Computed values

formula & symmetry & case & method & remark & result & experimental value \\
\hline
Sc3IrO6 & R-3 & interstitial He & r2SCAN & - & single-atom helium binding energy in the host -1.08 eV; relaxation volume Ω_rel of an interstitial helium atom 2.5 Å^3; net spin moment change of the simulation cell after inserting one helium atom 0.00 μ_B & - \\
CsTh2Te3 & P63/mmc, #194 & - & r2SCAN & - & mean atomic volume 38.9 Å³ per atom & - \\
TaW2MoTcO15 & P-1, #2 & - & r2SCAN & - & shear modulus G 32 GPa; E-modulus 78 GPa & - \\
BiMgTaO6 & P42nm, #102 & - & r²SCAN+rVV10 & - & shear modulus G 82 GPa; E-modulus 212 GPa & - \\
scheelite-type dysprosium vanadate & - & - & r2SCAN & 4f levels left out & calculated electronic band gap 3.14 eV & DyVO4 (I41/amd): band gap = 3.65 eV (powder, diffuse reflectance) \\
(331) Nb7MoCo8Sn8 surface & F-43m, #216 & nonmagnetic calculation & r2SCAN & - & surface formation energy 2.17 J m-2 & - \\
NaLi2Sr8Cu2Si4Cl5 & R-3m, #166 & - & r²SCAN+rVV10 & - & magnetization M 0.00 μ_B/atom & - \\
LiBiSe2 & P-3m1, #164 & - & r²SCAN+rVV10 & - & hydrogenic acceptor binding energy 7.9 meV; acceptor Bohr radius 19.8 Å; hydrogenic donor ionization energy ED 2.3 meV; donor Bohr radius 74.2 Å; static dielectric constant for point-charge screening 42.8 & - \\